Simulation summary

ordered Sb0.5As1.5In (P-6m2, no. 187); PET-OMAD-S (machine-learned potential); heat of formation: 0.0 eV per atom
cubic lanthanum ferrite; PBE; volume per atom: 12 Å3/atom [lab value: LaFeO3 (Pnma): volume = 12.11 Å³/atom (diffraction)]
In5NP3As (Cc, no. 9), Cc chemical order, 42% hetero-pairs; PBE; volume per atom: 25 Å3/atom
AuCuSn2 (R3); PET-OMat-S (machine-learned potential); volume per atom: 22 Å3/atom
ScAlO3 (R-3c); PBEsol; lattice parameter a: 5.119 Å; length of lattice vector c: 12.43 Å; volumetric mass density: 4.236 g/cm^3; mean NN distance: 1.911 Å; minimum first-shell distance around Sc: 2.022 Å; longest Sc bond length in the first coordination shell: 2.022 Å [lab value: ScAlO3 (perovskite, Pnma): density = 4.28 g/cm³]
ordered Mg0.6Zn0.4O (R-3m, no. 166), [0001] axis strained uniaxially by +1.5%; PBE; CBM effective mass: 0.30 mₑ
ordered AlSe0.5S0.5 (P-6m2, no. 187); PET-MAD-S 1.6+D3(BJ) (machine-learned potential) (remark: without LO-TO splitting); highest Γ-point phonon frequency: 459 cm-1
GeSiO4 (Cmmm), +3% uniaxial strain along [010], other dimensions held; optB88-vdW; E_strained − E_unstrained: 10.95 meV per atom; tension-positive uniaxial stress: 12.36 GPa
PbCdSSe (R3m, no. 160); HSE06; calculated band-gap energy: 1.2 eV
SiSn (P63mc), +1% biaxial strain in the (0001) plane; PBE; E_strained − E_unstrained: 2.203 meV per atom
LiAg3H4F8 (R-3m); PBE0@PBE; calculated lowest direct bandgap: 4.709 eV
PbSb2O6 (P-31m); r2SCAN; volume per atom: 15 Å3/atom [lab value: volume = 14.54 Å³/atom (diffraction)]